r²SCANh run on ZnAl2O4 spinel in Fd-3m finished: elastic tensor component C33 = 313 GPa, elastic tensor component C44 = 153 GPa, elastic tensor component C66 = 153 GPa [experiment: C44 139 GPa (spinel, single crystal, 298 K, Brillouin scattering)]
r²SCAN+D4 run on GdRh2Si2 (gadolinium rhodium silicide) in I4/mmm finished: unit-cell parameter a = 4.036 Å, lattice parameter c = 9.982 Å [experiment: a = 4.042, c = 9.986 Å (ThCr2Si2-type tetragonal, powder X-ray diffraction)]
PBE+U run on corundum-type V2O3 in R-3c finished: bulk modulus B = 196 GPa [experiment: bulk modulus 173.5 GPa]
rev-vdW-DF2 run on Be4B (beryllium boride) in P4/nmm finished: elastic tensor component C33 = 304 GPa, elastic tensor component C44 = 173 GPa, elastic tensor component C66 = 106 GPa
BLYP run on AlTi4N3 in P63/mmc finished: bulk modulus B = 182 GPa [experiment: bulk modulus 216 GPa (powder, synchrotron X-ray diffraction in a diamond anvil cell to 55 GPa)]
r²SCAN+rVV10 run on ZnSnSb2 in I-42d finished: cell volume per atom = 31 Å³/atom
PET-MAD (a learned potential that was trained on r²SCAN), at its own relaxed structure and not DFT's run on Rh2Si (rhodium silicide) in Pnma finished: cell volume per atom = 13 Å³/atom
HSE run on BiCdO2Cl in P2_1/m, on the r2SCAN+rVV10 structure finished: calculated band gap = 4.2 eV